First-principles data

Measurements on C4H6N2O4 (P-1) find a = 5.503, b = 7.058, c = 8.272 Å (single crystal, 150 K, single-crystal X-ray diffraction, on the paper's own axes). At the r2SCAN+D3(BJ) level, C4H6N2O4 (P-1) shows a lattice constant a of 5.457 Å, a cell length b of 7.020 Å, a c-axis length of 8.114 Å, a density of 1.743 g cm⁻³, a mean nearest-neighbour (NN) spacing of 1.130 Å and a minimum first-shell distance around C of 1.084 Å.

According to optPBE-vdW, TiNiGe (P-62m) ((10-10) in-plane biaxial strain of -0.8%) has a DOS near E_F (about ±0.2 eV) of 0.668 states/eV per atom, an E_strained − E_unstrained of 1.365 meV atom⁻¹ and a mean in-plane stress σ_∥ (positive = tensile) of -1.982 GPa.

According to DFT-r2SCAN, MoPt2 (Immm) ((010) in-plane biaxial strain of +2%, no out-of-plane cell relaxation) has a theoretical bandgap energy of 0.00 eV.

According to DFT-r2SCAN, Mn2NbS4 (C2/m) (remark: doubtful: it relaxed to a cell whose proportions differ from the given one's by over 8%) has a heat of formation of -1.06 eV per atom.